1. rhombohedral ordered Mg$_{0.2}$Zn$_{0.8}$S (R3m): BLYP calculated smallest direct gap 1.988 eV
2. orthorhombic Cu$_{2}$FeSiTe$_{4}$ (Fmm2), biaxially strained by +1.6% in the (001) plane: DFT (PBEsol) longest distance from Cu to its first shell of neighbours 2.539 Å, strain normal to the (001) plane -1.926 %
3. palmierite-type Ba3Nb2O8 (R-3m), +4.5% uniaxial strain along [1-100], other dimensions held: r2SCAN meta-GGA energy relative to the unstrained cell 8.811 meV/atom, uniaxial stress, positive in tension 3.751 GPa
4. ZrGeSiN4 (I212121): DFT (PBEsol) formation energy -0.94 eV/atom
5. monoclinic InAlGaP$_{3}$ (Cm): PET-MAD-S 1.6 (machine-learned potential) elastic Debye temperature 388.6 K
6. trigonal Ni$_{4}$Ag$_{5}$Sn$_{3}$ (P3m1), at 6 GPa: DFT (PBEsol) volume 15.0 Å³/atom
7. tetragonal dinickel boride (Ni$_{2}$B) (I4/mcm): DFT-LDA density of states within about 0.2 eV of the Fermi level 0.622 states/eV per atom
8. monoclinic TaWSSe$_{3}$ (Pm), +1.5% [100] uniaxial strain: DFT (PBE) density of states within about 0.4 eV of the Fermi level 0.323 states/eV per atom
9. orthorhombic ZrVW (Imma): rSCAN density of states within about 0.2 eV of the Fermi level 1.169 states/eV per atom
10. trigonal hafnium(IV) sulfide (HfS$_{2}$) (P$\bar{3}$m1), at the lattice parameters of NbS$_{2}$: PBE+D3(BJ) lowest optical phonon at the zone centre (negative if imaginary) 155.9 cm⁻¹
11. plumbous oxide (PbO), sheet: DFT (PBEsol) electron affinity 2.07 eV
12. trigonal GeSSe (P3m1): PBE+D3(BJ) bulk modulus 40 GPa
13. SnSiO4 (Cmmm): DFT-LDA lowest optical phonon at the zone centre (negative if imaginary) 134.5 cm⁻¹, mean electronic relative permittivity 3.977, long-wavelength refractive index (mean over directions) 1.994
14. T1-phase sodium metaniobate: r2SCAN meta-GGA volume 11.8 Å³/atom [measured: NaNbO3 (Pbcm): volume 11.88 Å³/atom (diffraction)]
15. trigonal Mg$_{3}$SbBi (P3m1), biaxially strained by +1.6% in the (0001) plane: DFT (PBEsol) energy relative to the unstrained cell 3.784 meV/atom, mean in-plane stress, positive in tension 1.359 GPa
16. hexagonal IrCu (P$\bar{6}$m2): DFT (PBEsol) volume 13.0 Å³/atom
17. GeP, sheet: DFT (PBEsol) lattice constant a 3.616 Å, lattice constant b 21.16 Å, mean distance to the nearest neighbour 2.346 Å, height between the outermost atoms 4.958 Å, shortest distance from P to its first shell of neighbours 2.339 Å, longest distance from P to its first shell of neighbours 2.373 Å
18. m-lanthanum orthoniobate, biaxially strained by -1.5% in the (001) plane: optB88-vdW calculated band gap 3.48 eV [measured: unstrained LaNbO4 (monoclinic fergusonite, C2/c): band gap 4.35 eV (powder, UV-vis diffuse reflectance)]
19. zincblende tantalum(III) nitride: SevenNet-0 (machine-learned potential) volume 13.5 Å³/atom [measured: TaN (P6/mmm): volume 11.31 Å³/atom (diffraction)]
20. Hg3SSeTe (Imm2): DFT (PBE) volume 31.4 Å³/atom
21. rhombohedral copper cobaltite (CuCo$_{2}$O$_{4}$) (R3m), +1% [0001] uniaxial strain: DFT (PBEsol) mean transverse strain -0.339 %
22. rhombohedral LiScS$_{2}$ (R$\bar{3}$m): PET-OMAD-S+D3(BJ) (machine-learned potential) (remark: without LO-TO splitting) highest zone-center phonon 377 cm-1
23. Rb2Mg2SbBi (P4mm): PET-OMat-S (machine-learned potential) elastic constant C44 9.76 GPa
24. tetragonal ordered AlP$_{0.25}$As$_{0.75}$ (I$\bar{4}$2m): DFT (PBE) transverse speed of sound in a polycrystal 3.544 km/s, elastic Debye temperature 413.2 K
25. SbBN2 (Pmmn): rev-vdW-DF2 density 5.692 g/cm³, mean distance to the nearest neighbour 1.637 Å, lattice constant a 2.712 Å, lattice constant b 4.783 Å, lattice constant c 7.222 Å, mean distance from the Sb site to its 3 nearest neighbours 2.308 Å
26. orthorhombic BiInS$_{2}$Te (Imm2): HSE06 hybrid DFT calculated smallest direct gap 1.979 eV
27. Ta6NbC7 (R-3m), at 6 GPa: r2SCAN meta-GGA volume 11.0 Å³/atom
28. BaAlBO3F2 (P-62c), +0.75% uniaxial strain along [0001]: r2SCAN meta-GGA energy relative to the unstrained cell 0.055 meV/atom, uniaxial stress, positive in tension 0.630 GPa
29. orthorhombic ordered W$_{0.5}$Mo$_{0.5}$Se$_{2}$ (Pmma), biaxially strained by -2% in the (100) plane: PBE+D3(BJ) longest distance from W to its first shell of neighbours 2.521 Å, strain normal to the (100) plane 0.811 %
30. cubic ordered KI$_{0.75}$Cl$_{0.25}$ (Pm$\bar{3}$m): PET-MAD-S 1.6+D3(BJ) (machine-learned potential) bulk modulus 14 GPa
31. MnFe5Se6 (P-3m1): MACE-MPA-0 (machine-learned potential) elastic constant C44 40.84 GPa
32. WSeTe, sheet, under an in-plane biaxial strain of +1.2%: DFT (PBE) ionization potential 4.80 eV